First-principles data

| Crystal | Space group | Case | Theory | Result | experiment |
|---|---|---|---|---|---|
| TlPa7O19 | P-6c2, #188 | - | DFT-HSE06 | calculated band gap 3.04 eV | - |
| lanthanum diselenide | P21/c, #14 | - | the study of doping limits (r²SCAN+rVV10, against HSE06's band edges) | p-type doping limit above the valence-band top -0.71 eV | - |
| titanium dioxide | Cmce, #64 | - | DFT-HSE06 | calculated band gap 3.56 eV | TiO2 (phase not stated): band gap 3.2 eV (bulk) |
| Cr3MoO6 | R3 | - | r²SCAN+U | bulk modulus 222 GPa | - |
| LiNi16IrO18 | Cm, #8 | - | r²SCAN+U | volume 9.2 Å³ per atom | - |
| RhTi3V4S14 | P1, #1 | - | DFT-HSE06 | calculated band gap 0.78 eV | - |
| BaSr7Zn8O16 | Pm | - | HSEsol | formation energy -2.23 eV per atom | - |
| Li3LuCl6 | C2 | - | DFT-HSE06 | calculated least direct gap 6.92 eV | - |
| Li2AgAs | Pnma | - | r²SCAN+rVV10 | density 4.65 g/cm³; cohesive energy 2.83 eV/atom | - |
| LaCu2O4 | C2/c | - | r²SCAN+U | calculated least direct gap 0.43 eV | - |
| LaRh2As | Pnma, #62 | - | r²SCAN+rVV10 | net magnetic moment 0.00 μB per atom | - |
| KLaVO4 | P4/nmm, #129 | - | DFT-r2SCAN | density 5.02 g/cm³; energy above competing phases 30 meV/atom; cohesive energy 5.94 eV/atom | - |
| tantalum triselenide | P21/m, #11 | - | optB86b-vdW | volume 21.8 Å³ per atom | - |
| Ca12Si3O16(OH)4 | P21212, #18 | - | DFT-HSE06 | calculated band gap 5.71 eV | - |
| Na2Cd3SnO6 | C2/m, #12 | - | DFT-r2SCAN | formation energy -1.57 eV per atom | - |
| Ta3Re2C(110) slab | P4132, #213 | - | DFT-r2SCAN | surface energy 2.93 J/m² | - |
| Mg3NiGa3 | C2/m, #12 | - | DFT-r2SCAN | formation energy -0.23 eV per atom | - |
| ZrNi4Cd(331) slab | F-43m, #216 | nonmagnetic calculation | DFT-r2SCAN | surface energy 2.19 J/m² | - |
| lithium indium oxide | Fd-3m, #227 | - | DFT-r2SCAN | electronic permittivity by r2SCAN 3.74 | - |
| CeTe2O6 | P21/c, #14 | - | DFT-r2SCAN | volume 15.6 Å³ per atom | volume 15.12 Å³/atom (diffraction) |
| Mn2AlC | P-3m1, #164 | - | DFT-r2SCAN | largest atomic moment 2.42 μB; magnetisation 0.00 T; size of the spin polarisation at Fermi level 0.00 %; lead of parallel spins over the best other order -14.3 meV per magnetic atom | - |
| Cr17FeSi36 | P4/mmm, #123 | compare: mixture | DFT (LDA) | volume in LDA 11.36 Å³ per atom; formation energy in LDA -0.458 eV per atom; largest moment on an atom in LDA 0.70 μB | - |
| FeSi22O44(PO4) | P1, #1 | - | DFT-r2SCAN | density 2.67 g/cm³; energy above competing phases 19 meV/atom; cohesive energy 6.36 eV/atom | - |
| Mg3TaN4 | I4/mmm | - | DFT-r2SCAN | net magnetic moment 0.11 μB per atom | - |